Calculated properties

HSE06 hybrid DFT run on sodium gallium chloride (Na₄GaCl₅) (C2/m) finished: theoretical direct band gap = 4.901 eV
HSE06 hybrid DFT run on hafnium platinum nickel silicide (Hf₃Pt₂NiSi₃) (P3m1) finished: theoretical direct band gap = 1.855 eV, directionally averaged hole effective mass (harmonic mean) = 0.460 m₀
v2-sregTM run on strontium yttrium oxide (Sr₂Y₂O₅) (P4/mmm) finished: theoretical direct band gap = 2.544 eV
HISS run on C₂₈H₂₀F₄N₆ (P2₁/m), pressure: 3 GPa finished: theoretical direct band gap = 0.256 eV [experiment: C28H20F4N6 (P21/m) at ambient pressure: optical gap = 0.81 eV (optical charge-transfer band)]